First-principles data

## G-phase Co16Nb6Ge7, (100) slab
r2SCAN results
WF: 4.80 eV

## rhombohedral ZrSrN2 (R-3m), neutral missing N atom, under nitrogen-rich conditions
r2SCAN results
ΔEf: 2.28 eV

## orthorhombic AgNa2Sb (Cmcm)
r2SCAN results
V/N: 26.2 Å³/atom
expt.: volume = 26.50 Å³/atom (diffraction)

## monoclinic In2HgCu2S5 (Cm), (71-2) slab
r2SCAN results
surface energy σ: 0.47 J m⁻²

## tetragonal CuAg2SbS4 (I-4)
HSE06 results
formation energy from the elements: -0.24 eV/atom

## trigonal AlMg2Tm3 (P-3m1)
r2SCAN results
density: 6.55 g/cm3
energy relative to the most stable decomposition products: 8 meV per atom
N(EF): 0.78 per eV per atom

## triclinic Al10Sr5Si14O48 (P1)
HSE06 results
calculated lowest direct bandgap: 6.19 eV
calculated electronic band gap Eg with SOC included: 6.19 eV
density: 2.93 g/cm3
energy relative to the most stable decomposition products: 34 meV per atom

## ThOs2SiC (Cmcm)
r2SCAN results
B0: 228 GPa

## hexagonal MoSe (P63/m)
r2SCAN results
V/N: 24.2 Å³/atom

## chalcopyrite CuGaTe2 (I-42d)
r²SCANh results
V/N: 27.2 Å³/atom

## cubic antimony(III) oxide (Fd-3m)
r2SCAN results
calculated Eg: 3.67 eV
expt.: band gap = 4.2 eV (senarmontite)

## ScTaO4 (Cmc21)
r2SCAN results
calculated Eg: 4.15 eV